AgFeMnO₄ in No. 74; DFT-PBE (remark: not the ground state); ρ: 5.750 g cm⁻³; mean distance to the closest neighbouring atom: 1.990 Å; lattice parameter a: 5.942 Å; b-axis lattice constant: 6.093 Å; unit cell dimension c: 9.018 Å; average distance from the Ag site to its 4 nearest neighbors: 2.198 Å
Zn3HgS2Se2 in Pmm2; DFT-PBE; ρ: 5.490 g cm⁻³; mean distance to the closest neighbouring atom: 2.429 Å; lattice parameter a: 4.018 Å; b-axis lattice constant: 8.117 Å; unit cell dimension c: 5.739 Å; average distance from the Zn site to its 4 nearest neighbors: 2.431 Å
Sr₂Cu₃O₄I₂ in No. 139; DFT-PBEsol; ρ: 5.234 g cm⁻³; mean distance to the closest neighbouring atom: 2.310 Å; lattice parameter a: 5.501 Å; unit cell dimension c: 14.34 Å; average distance from the I site to its 6 nearest neighbors: 3.407 Å
GeSi₆C₇ in No. 119; DFT-PBE; ρ: 3.595 g cm⁻³; mean distance to the closest neighbouring atom: 1.904 Å; lattice parameter a: 3.120 Å; unit cell dimension c: 30.87 Å; average distance from the Ge site to its 4 nearest neighbors: 1.967 Å
ordered In₀.₅Al₀.₅N in No. 33; DFT-PBE; ρ: 5.402 g cm⁻³; mean distance to the closest neighbouring atom: 1.972 Å; lattice parameter a: 5.763 Å; b-axis lattice constant: 6.695 Å; unit cell dimension c: 5.411 Å; minimum In–neighbor distance d_min: 2.165 Å
Cu₃CS in No. 47; DFT-PBE; ρ: 6.021 g cm⁻³; mean distance to the closest neighbouring atom: 2.080 Å; lattice parameter a: 2.672 Å; b-axis lattice constant: 3.823 Å; unit cell dimension c: 6.337 Å; average distance from the S site to its 6 nearest neighbors: 2.570 Å
Sn₃Zn₂S₅ in No. 139; DFT-PBEsol; ρ: 5.082 g cm⁻³; mean distance to the closest neighbouring atom: 2.500 Å; lattice parameter a: 3.919 Å; unit cell dimension c: 27.54 Å; average distance from the Sn site to its 6 nearest neighbors: 2.855 Å
half-Heusler GdNiBi; DFT-PBEsol; ρ: 10.63 g cm⁻³; mean distance to the closest neighbouring atom: 2.783 Å; lattice parameter a: 6.427 Å; average distance from the Gd site to its 4 nearest neighbors: 2.783 Å [measured: a = 6.433 Å (polycrystal, powder X-ray diffraction)]